Simulation summary

Formula  Symmetry  System  Method  Remark  Result  measured
PdRu3Si4  Amm2, no. 38  -  r2SCAN meta-GGA  -  calculated band gap E_g 0.00 eV  -
Ti3VSi4  Pmmm, no. 47  +2.4% [100] uniaxial strain  PW91  -  calculated band gap E_g 0.00 eV  -
Hf3TiSSe7  -  sheet  DFT (PBEsol)  -  electron affinity χ 5.29 eV  -
PbSn3O8  Cmmm, no. 65  -  revPBE  -  E_f -1.24 eV atom⁻¹  -
Tl2SnGeCl6  P4/mmm, no. 123  -  DFT (PBEsol)  -  E_f -0.90 eV atom⁻¹  -
Ba3WS6  Fm-3m, no. 225  -  vdW-DF  -  lowest q = 0 optical phonon frequency ν_opt (minus sign if imaginary) -103.5 cm⁻¹  -
Cs4RbF5  C2/m  -  rev-vdW-DF2  -  calculated band gap E_g 5.14 eV  -
TiMoSi2  Pmc2_1, no. 26  +2.25% (100) biaxial strain, out-of-plane dimension fixed  optB88-vdW  -  average DOS within approximately ±0.2 eV of the Fermi level 0.872 states/eV per atom  -
Hg2Zn2SeTe3  Pm, no. 6  -  Stillinger-Weber (force field)  -  lowest q = 0 optical phonon frequency ν_opt (minus sign if imaginary) 31.65 cm⁻¹  -
ErFeSn4  Pmma  -  DFT (PBE)  -  E_f -0.07 eV atom⁻¹  -
SrHfSb6  Cm, no. 8  -  DFT (PBE)  -  average DOS within approximately ±0.2 eV of the Fermi level 0.476 states/eV per atom  -
Cs6MnGe2O8  P-1, no. 2  -  r2SCAN meta-GGA  -  maximum spin magnetic moment on a single atom 4.450 μB  -
LaRe3Si2  P6/mmm, no. 191  -  SevenNet-l3i5 (machine-learned potential)  doubtful: it relaxed to a cell whose proportions differ from the given one's by over 8%  E_f -0.20 eV atom⁻¹  -
MnFeCo3Ni3  R-3m, no. 166  (0001) plane strained biaxially by +0.75%  MACE-MPA-0 (machine-learned potential)  -  strain energy E_s 1.517 meV per atom; avg. in-plane stress (+ = tension) 2.821 GPa  -
B2 NiMn  Pm-3m, no. 221  -  DFT (PBE)  -  total magnetic moment per atom 2.19 μB/atom  -
orthorhombic tridymite (SiO2)  C222_1, no. 20  -  r2SCAN meta-GGA  -  electron band mass 0.54 m0  SiO2 (amorphous): electron mass 0.5 m_e (film, tunnelling effective mass, thermally grown thin oxide, Fowler-Nordheim tunnelling)
HgZrNSb  P3m1, no. 156  -  MS2  -  ⟨v_F⟩ 3.184 10⁵ m/s  -
wurtzite BN  -  -  PET-OMAD-S (machine-learned potential)  -  mean atomic volume 5.9 Å^3/atom  BN (F-43m): volume 5.91 Å³/atom (diffraction)
Co2HfSi2  I4/mmm  at 8 GPa  DFT (PBEsol)  -  average DOS within approximately ±0.2 eV of the Fermi level 0.467 states/eV per atom  -
La4Ga2N5  C2/m, no. 12  -  DFT (PBE)  -  average DOS within approximately ±0.4 eV of the Fermi level 0.128 states/eV per atom  -
WMo3SeTe7  P3m1, no. 156  (0001) plane strained biaxially by +0.75%  r2SCAN+rVV10  -  mean atomic volume 25.3 Å^3/atom  -
Ta2O5  Cmmm, no. 65  (001) plane strained biaxially by +1.6%  r2SCAN meta-GGA  -  calculated direct gap E_g,dir 3.304 eV  unstrained Ta2O5 (Amm2): band gap 4.0 eV (powder, diffuse reflectance)
AlB4N5  R3m, no. 160  +2% (10-10) biaxial strain, out-of-plane dimension fixed  DFT (PBEsol)  -  calculated direct gap E_g,dir 3.630 eV  -
HgCd2SeTe2  I-4m2, no. 119  -  DFT (PBE)  -  mean atomic volume 34.2 Å^3/atom  -
SnO2  P42/nmc  -  revPBE  -  E_f -1.30 eV atom⁻¹  SnO2 (rutile, P42/mnm): formation enthalpy -138.8 kcal/mol, or -2.006 eV/atom
WRuSi  F-43m  -  DFT (PBEsol)  -  lowest q = 0 optical phonon frequency ν_opt (minus sign if imaginary) 214.5 cm⁻¹  -
LiPt6Pd  P4/mmm, no. 123  -1% [001] uniaxial strain  DFT (PBE)  -  mean lateral strain ε_lat 0.378 %  -
Hg2SSe  Amm2, no. 38  -  rev-vdW-DF2  -  mean atomic volume 23.8 Å^3/atom  -
monoclinic Y2O3  C2/m  -  DFT (PBE)  -  ΔE relative to P-3m1 -23.27 meV per atom  -
Li6MnO4  P6_3mc, no. 186  -  DFT (PBEsol)  -  electron band mass 1.03 m0  -
IrCu  Pm-3m, no. 221  -  DFT (PBEsol)  -  incompressibility 270 GPa  -
Li4Nb3Mn3Te2O16  Cm  +2.4% uniaxial strain along [010]  r2SCAN meta-GGA  not the ground state  maximum spin magnetic moment on a single atom 4.095 μB; strain energy E_s 3.600 meV per atom; uniaxial stress (tension positive) 3.765 GPa  -